Computed values

monoclinic ordered Sn0.5Si0.5O2 (space group P2) / HSE06@PBE / theoretical smallest direct gap: 4.264 eV
rhombohedral ordered Ga0.25Al0.75As0.75Sb0.25 (space group R3m) / HSE06 / theoretical smallest direct gap: 1.027 eV
hexagonal InGaO3, +2% biaxial strain in the (0001) plane / GW (G0W0 from PBE) / theoretical smallest direct gap: 2.917 eV [experimental value: unstrained InGaO3 (β-Ga2O3 type, C2/m): band gap 3.3 eV (approximate)]
SrBa2F6 (space group P-3m1), +3.38% shear strain between [0001] and [11-20] / HSE06@PBE / theoretical smallest direct gap: 8.905 eV
trigonal SnNCl (space group P3m1), -2% uniaxial strain along [1-100] / LDA / theoretical smallest direct gap: 0.734 eV
monoclinic ordered SnS1.25Se0.75 (space group Cm), -0.5% biaxial strain in the (001) plane / SCAN / theoretical smallest direct gap: 0.742 eV [experimental value: unstrained SnS1.25Se0.75 (alloy, P-3m1): optical gap 1.71 eV (300 K, piezoreflectance)]
Ga4TeSe3 (space group P3m1), +0.75% uniaxial strain along [11-20] / rVV10 (remark: doubtful: the gap is so narrow that the bands may be crossed or inverted) / theoretical smallest direct gap: 0.101 eV
orthorhombic TiSiO4 (space group Cmmm), +4.5% uniaxial strain along [001] / GW (G0W0 from PBE) / theoretical smallest direct gap: 2.854 eV
orthorhombic Al3B5N8 (space group Amm2) / HSE06 / theoretical smallest direct gap: 4.057 eV
ScAlN2 (space group P4/mmm) / PBE / theoretical smallest direct gap: 0.727 eV
rhombohedral ordered CaHf0.5Zr0.5S3 (space group R3) / PBEsol / theoretical smallest direct gap: 1.559 eV
NaCl-type SrTe, +2.4% uniaxial strain along [001] / HSE06 / theoretical smallest direct gap: 2.951 eV [experimental value: unstrained SrTe (Fm-3m): smallest direct gap 3.6 eV (optical spectroscopy)]
HfNBr, two-dimensional crystal / HSE06@PBE / theoretical smallest direct gap: 3.319 eV
tetragonal Li2PbNb2O7 (space group I4/mmm) / LDA / theoretical smallest direct gap: 2.086 eV
monoclinic Li2CuTeS3I (space group Cm) / PBEsol0 / theoretical smallest direct gap: 2.861 eV
InBN2 (space group P3m1) / HSE06 / theoretical smallest direct gap: 0.869 eV
LaScTa2O8 (space group Cm) / BLYP / theoretical smallest direct gap: 3.751 eV
trigonal ordered Cd0.25Hg0.25Zn0.5S (space group P3m1), +2% biaxial strain in the (0001) plane, other dimensions held / r²SCAN / theoretical smallest direct gap: 1.073 eV
marcasite FeS2 (space group Pnnm), -1.6% uniaxial strain along [001] / PBE0 / theoretical smallest direct gap: 3.411 eV
α-CsPbI3 / PBEsol0 / theoretical smallest direct gap: 2.342 eV
hexagonal ordered InSe0.5S0.5 (space group P-6m2) / PBE+D3(BJ) / theoretical smallest direct gap: 0.423 eV
rock salt SrS (space group Fm-3m), +2% uniaxial strain along [001] / GW (G0W0 from PBEsol) / theoretical smallest direct gap: 4.480 eV [experimental value: unstrained SrS (NaCl structure, Fm-3m): smallest direct gap 4.83 eV (2 K, at X)]
Si2N2O (space group Cmc21), at 5 GPa / HSE06 / theoretical smallest direct gap: 6.958 eV
LaBiAl2O6 (space group R32) / PBEsol / theoretical smallest direct gap: 2.631 eV